DFT results

crystal, symmetry, system, theory, average volume per atom [Å³/atom], expt.
cubic Na3SbSe4, I-43m, +1.2% biaxial strain in the (001) plane, PBE, 27.3, unstrained Na3SbSe4 (I-43m): volume 26.38 Å³/atom (diffraction)
Co1 Mo1 Si1, "P-62m, hexagonal", at 3 GPa, PBEsol, 12.4, -
CdZn2SSe2, Cm, +1% uniaxial strain along [100], PET-OMat-S (machine-learned potential), 24.4, -
Os1 P1 Ti1, "P-62m, hexagonal", -3% biaxial strain in the (10-10) plane, vdW-DF2, 14.5, -
Ti1 W1, "Pm-3m, cubic", -0.5% biaxial strain in the (001) plane, PW91, 16.0, -
ordered W0.5Mo0.5O3, "Fm-3m, cubic", -, PBEsol, 13.6, -
Nb2 O9 Pb3 Zr1, "P4mm, tetragonal", +0.8% uniaxial strain along [001], r²SCAN, 13.9, -
SnSiO4, Cmmm, +3% biaxial strain in the (010) plane, MACE-MPA-0 (machine-learned potential), 10.8, -
Hf1 O2, "P-3m1, trigonal", -, LDA, 13.3, Hf1 O2 (P21/c): volume 11.53 Å³/atom (diffraction)
Hf1 O6 Pb1 Ti2, "P4/mmm, tetragonal", -, PBE, 11.8, -
WO3, P4/ncc, at 8 GPa, r²SCAN, 12.6, WO3 (P4/ncc) at ambient pressure: volume 13.74 Å³/atom (diffraction)
Hf1 S1 Se1, "P2/m, monoclinic", -, PBE+D3(BJ), 23.0, -